DFT results

When PdNi2Ga (P4/mmm, #123) is calculated with DFT (PBEsol), the volume per atom is 12.2 Å3/atom.
When LaIrAs (I4_1md, #109) ((100) biaxial strain, ε = -2%) is calculated with HSE06 hybrid DFT, the volume per atom is 21.6 Å3/atom.
We ran HSE06 hybrid DFT on Rb2Li2TeSe (Imma, #74) (ε_[001] = -1%, uniaxial) and found that its volume per atom is 29.6 Å3/atom.
When COS (carbonyl sulphide) (R3m, #160) (at a pressure of 1.5 GPa) is calculated with r2SCAN+D3(BJ), the volume per atom is 18.1 Å3/atom.
When ZnTeO4 (P2/c, #13) ((010) biaxial strain, ε = +1.2%) is calculated with DFT (PBEsol), the volume per atom is 11.3 Å3/atom.
When Ag2ZnSiS2Te2 (Fmm2, #42) is calculated with PET-OMAD-S (machine-learned potential), the volume per atom is 24.4 Å3/atom.
We ran HSE12s on GeSi5C2 (R3m) and found that its volume per atom is 14.9 Å3/atom.
We ran HSE06 hybrid DFT on InGa5NPBi4 (Pmm2) and found that its volume per atom is 26.3 Å3/atom.
When VIn3O4Cl4 (Fmm2, #42) is calculated with r2SCAN+D3(BJ), the volume per atom is 18.7 Å3/atom.
When MgCd2ZnSO3 (Pm, #6) (ε_[010] = +1.6%, uniaxial) is calculated with HSE06 hybrid DFT, the volume per atom is 15.9 Å3/atom.
When La2NiZn (Amm2, #38) (at a pressure of 1.5 GPa) is calculated with r2SCAN meta-GGA, the volume per atom is 24.7 Å3/atom.
We ran DFT (PBEsol) on InAlBi2 (R3m, #160) and found that its volume per atom is 34.9 Å3/atom.
When Hf4PtCo (P4/mmm, #123) is calculated with r2SCAN meta-GGA, the volume per atom is 18.6 Å3/atom.
We ran DFT (PBEsol) on MgTiCuIn (P4mm, #99) and found that its volume per atom is 17.2 Å3/atom.
We ran PET-OMat-S+D3(BJ) (machine-learned potential) on Sb4Se4I3Cl (Cm, #8) and found that its volume per atom is 31.1 Å3/atom.
When D019 Fe3Sn (P63/mmc) (+1% uniaxial strain along [1-100]) is calculated with DFT (PBEsol), the volume per atom is 13.2 Å3/atom. Experiment gives unstrained Fe3Sn (P63/mmc) a volume of 13.98 Å³/atom (diffraction).
When Ti5Si (R32, #155) is calculated with r2SCAN+D3(BJ)-ATM, the volume per atom is 15.9 Å3/atom.
We ran MACE-MPA-0 (machine-learned potential) on Mg2PbGeP4 (I-4, #82) and found that its volume per atom is 24.7 Å3/atom.
We ran r2SCAN+SOC on Rb2SnF2Cl4 (C2/m, #12) and found that its volume per atom is 26.8 Å3/atom.
When MgZn2SSe2 (Imm2, #44) is calculated with PET-OMat-S+D3(BJ) (machine-learned potential), the volume per atom is 22.5 Å3/atom.
When Ti2CSi (P63/mmc) is calculated with HISS, the volume per atom is 12.5 Å3/atom.
When In5P4As (I-4, #82) is calculated with GFN1-xTB (tight binding), the volume per atom is 26.9 Å3/atom.
We ran r2SCAN+D3(BJ) on Ga4As3P (P-43m, #215) and found that its volume per atom is 22.0 Å3/atom.
We ran PET-OMat-S+D3(BJ) (machine-learned potential) on Cs4H4TeSSe2 (Cm, #8) and found that its volume per atom is 33.3 Å3/atom.
When MgCdC2N4 (R-3m, #166) (m/n superlattice, m = 2, n = 2) is calculated with PET-OMat-S (machine-learned potential), the volume per atom is 12.5 Å3/atom.
We ran DFT (PBEsol) on ScIn2N3 (P-3m1, #164) ((0001) biaxial strain, ε = -1.5%) and found that its volume per atom is 11.8 Å3/atom.
When Cs2SrCaBr6 (Fm-3m, #225) is calculated with r2SCAN meta-GGA, the volume per atom is 39.8 Å3/atom.
When Pd4Cu (I4/mmm, #139) is calculated with MACE-MPA-0 (machine-learned potential), the volume per atom is 14.9 Å3/atom.
When MnGa4 (Im-3m, #229) (at a pressure of 2 GPa) is calculated with HSE06 hybrid DFT, the volume per atom is 17.6 Å3/atom.
We ran HSE06 hybrid DFT on Rb2TlI3 (Immm) (+1.5% biaxial strain in the (001) plane) and found that its volume per atom is 50.1 Å3/atom.
When MgGa2 (P6/mmm) is calculated with LAK, the volume per atom is 18.5 Å3/atom. Experiment gives MgGa2 (P63/mmc) a volume of 19.01 Å³/atom (diffraction).
When Cs2SrCdCl6 (Fm-3m, #225) is calculated with PBEsol+D3, the volume per atom is 31.0 Å3/atom.